bcc Li, -1.2% strain applied along the [001] axis
functional: MEAM (force field)
V/N: 22.0 A^3/atom
experiment: unstrained Li (Im-3m): volume = 21.61 Å³/atom (293 K, diffraction)

tetragonal Cd$_{2}$Zn$_{3}$S$_{4}$Se (I$\bar{4}$m2, No. 119)
functional: PBE0
elastic stiffness constant C$_{33}$: 90.82 GPa
elastic stiffness constant C$_{44}$: 32.26 GPa
ν (Hill average): 0.332
polycrystalline longitudinal sound velocity: 4.660 km/s
isotropic aggregate V$_{S}$: 2.335 km/s
Debye temperature (elastic): 275.9 K

orthorhombic Cs$_{2}$PbSb$_{2}$ (Ibam, No. 72)
functional: DFT (r2SCAN)
hole effective mass (harmonic mean over directions): 0.897 m₀
highest phonon frequency at q = 0 for the cell used in the calculation: 147.7 cm⁻¹

rhombohedral Ta$_{2}$ZnGa$_{3}$ (R$\bar{3}$m, No. 166)
functional: hybrid DFT (HSE06)
remark: doubtful: it includes the strain energy of another functional's geometry
heat of formation: -0.17 eV atom⁻¹

cubic MgF$_{2}$ (Pa$\bar{3}$, No. 205), at 4 gigapascals
functional: DFT-PBEsol
remark: without LO-TO splitting
highest phonon wavenumber at q = 0 (without LO–TO splitting): 482 cm⁻¹
experiment: MgF2 (P42/mnm) at ambient pressure: highest zone-centre phonon = 515 cm⁻¹ (polarized Raman scattering at room temperature)

orthorhombic Hg$_{3}$ZnSe$_{2}$Te$_{2}$ (Amm2, No. 38)
functional: DFT-PBEsol
bulk modulus B: 48 GPa

monoclinic HfSnGe$_{2}$O$_{8}$ (P2/m, No. 10)
functional: DFT (r2SCAN)
average electron effective mass: 0.29 m₀

orthorhombic Zn$_{2}$Cd$_{3}$SSe$_{4}$ (Imm2, No. 44)
functional: hybrid DFT (HSE06)
lowest q = 0 optical phonon frequency ν$_{opt}$ (minus sign if imaginary): 39.77 cm⁻¹

orthorhombic ordered Cd$_{0.75}$Zn$_{0.25}$Te (Amm2, No. 38)
functional: rSCAN
calculated E$_{g}$: 1.12 eV

Pt3Cu (Cmmm)
functional: hybrid DFT (HSE06)
N(E) within ~0.2 eV of E$_{F}$: 0.577 states/eV per atom

cubic Al$_{4}$P$_{3}$N (P$\bar{4}$3m, No. 215)
functional: WC
bulk modulus B: 104 GPa

orthorhombic Cu$_{2}$Si$_{2}$S$_{3}$O$_{3}$ (Pmm2, No. 25)
functional: r2SCAN+D3(BJ)
V/N: 15.8 A^3/atom

monoclinic RbLiCd$_{3}$O$_{4}$ (Cm, No. 8)
functional: hybrid DFT (HSE06)
lowest q = 0 optical phonon frequency ν$_{opt}$ (minus sign if imaginary): 58.59 cm⁻¹

tetragonal GdVO$_{4}$ (P4/nbm, No. 125)
functional: DFT-PBEsol
mass per unit volume: 6.357 g/cm³
mean NN distance: 1.839 angstrom
lattice parameter a: 5.479 angstrom
unit-cell parameter c: 4.736 angstrom
average V-site bond length (6 nearest neighbors): 2.085 angstrom
experiment: GdVO4 (zircon, I41/amd): density = 5.48 g/cm³ (single crystal)

In2Al2PAs3 (P3m1)
functional: DFT-PBEsol
heat of formation: -0.30 eV atom⁻¹

MgPt4AgSb (P4/mmm)
functional: DFT (r2SCAN)
electrical resistivity at 300 K: 7.5 μΩ-cm

triclinic CuAgSe$_{4}$O$_{10}$ (P$\bar{1}$, No. 2)
functional: vdW-DF-C09
maximum local spin moment: 0.000 μB

monoclinic K$_{3}$AgZn$_{2}$Se$_{4}$ (Cm, No. 8)
functional: PET-MAD-S 1.6 (machine-learned potential)
V/N: 27.4 A^3/atom

Ag4Al4S5O3 (P1)
functional: DFT-PBEsol
direction-averaged optical dielectric constant: 5.663
directionally averaged long-wavelength refractive index: 2.380

tetragonal CoPtSi$_{4}$ (P4/mmm, No. 123)
functional: DFT (LDA)
V/N: 13.8 A^3/atom

orthorhombic MnAlGe (Pnma, No. 62), same cell size and shape as MnAlSi
functional: DFT (r2SCAN)
calculated E$_{g}$: 0.72 eV
experiment: unstrained MnAlGe (P4/nmm): band gap = 0 eV (metallic, no gap)

CGe2Si5 (I-42m)
functional: AM05
lowest q = 0 optical phonon frequency ν$_{opt}$ (minus sign if imaginary): 135.6 cm⁻¹

Heusler HfNi$_{2}$Ga
functional: DFT-PBEsol
electrical resistivity at 300 K: 61.7 μΩ-cm

rhombohedral CaCu$_{4}$As$_{2}$ (R$\bar{3}$m, No. 166)
functional: DFT (r2SCAN)
lowest q = 0 optical phonon frequency ν$_{opt}$ (minus sign if imaginary): 67.94 cm⁻¹